Computed values

crystal	space group	case	measured	functional	volume [Å³/atom]
Sc<sub>4</sub>SnSe<sub>3</sub>	#65	-	-	PET-OMat-S (machine-learned potential)	22
MgS	P63mc	started as P63mc	MgS (Fm-3m): volume 17.61 Å³/atom (diffraction)	vdW-DF3-opt2	23
spinel Ni<sub>2</sub>GeO<sub>4</sub>	-	-	-	rigid-ion Morse (force field)	10
B2 RhAl	#221	-	-	mBEEF	13